compound & symmetry & expt. & functional & volume [Å³ per atom] \\
\hline
KTe3O6F & #148 & volume = 16.26 Å³/atom (diffraction) & DFT-r2SCAN & 16.6 \\